Computed values

When a neutral oxygen interstitial in ordered Ba0.5Sr0.5HfO3 (#65) (30-atom supercell, referenced to the pure elements) is calculated with SevenNet-0+D3(BJ) (machine-learned potential), the formation enthalpy is 2.82 eV.
When a neutral selenium vacancy (site 4 of 6) in PbSnSe2 (#1) (24-atom supercell, referenced to the pure elements) is calculated with DFT (PBE) (remark: doubtful: it includes the strain energy of another functional's geometry), the formation enthalpy is 1.93 eV.
When Sb substituting for Cr in CrSiTe3 (R-3) (1 in 6) is calculated with PBE0, the calculated largest Eg near the Fermi energy is 1.528 eV, the calculated energy gap between occupied and unoccupied states is 1.528 eV, the total spin magnetic moment of the cell is 15 μB and the largest on-site spin moment is 3.446 μB. Measurements on undoped CrSiTe3 (layered rhombohedral R-3) find a band gap of 0.4 eV (single crystal, 300 K, UV-visible absorption).
When the (110) face of cubic double perovskite Ba2YNbO6 (slab thickness = 12.0 Å) is calculated with DFT (PBE), the calculated min. direct gap is 2.530 eV. When bulk Ba2YNbO6 (Fm-3m) is measured, the band gap is 3.8 eV (powder, diffuse reflectance).
When the (100) face of Ga3P2As (#44) (slab thickness = 3.9 Å) is calculated with DFT (PBEsol), the average nearest-neighbour interatomic distance is 2.310 Å, the distance between the top and bottom atomic planes of the slab is 2.632 Å and the shortest interatomic distance d_min is 2.286 Å.
We ran vdW-DF-cx on a sheet of HfTaSe4 (P2/m) (3 layers) and found that its density of states within about 0.2 eV of the Fermi energy is 0.385 states/eV per atom.
When an antimony-on-lead substitution (4-fold site) in Pb3ZrTi2O9 (#6) (1-in-6 replacement) is calculated with DFT (PBEsol), the calculated largest Eg near the Fermi energy is 2.209 eV and the calculated energy gap between occupied and unoccupied states is 0.000 eV.
When the (100) face of LaCuOSe (#129) (slab thickness = 8.1 Å) is calculated with HSE06 hybrid DFT, the electron affinity χ is 1.91 eV.
When the (100) face of TiPtSi2 (#31) (slab thickness = 5.3 Å) is calculated with PET-MAD-S 1.6 (machine-learned potential), the E_surf is 1.64 J/m2.
We ran DFT (PBEsol) on neutral interstitial hydrogen in TaWMo (#107) (supercell size: 27 atoms) and found that its density of states within about 0.4 eV of the Fermi energy is 0.413 states/eV per atom.
When the (110) face of CsCl-type LiPb (slab thickness = 14.9 Å) is calculated with DFT (PBEsol), the density of states within about 0.2 eV of the Fermi energy is 0.426 states/eV per atom.
We ran DFT (PBE) on a neutral Ta vacancy (site 1 of 2) in Ta4NbN5 (P-6m2) (40-atom cell, from the pure elements) (remark: doubtful: it includes the strain energy of another functional's geometry) and found that its formation enthalpy is 3.22 eV.